DFT results

Crystal  Symmetry  Functional  Result  measured
(10-10)-oriented Ru2IrO6 surface  P321  r²SCAN  surface energy 1.6 J/m²  -
cubic TaC  -  r²SCAN  volume 11 Å³ per atom  volume 11.04 Å³/atom (diffraction)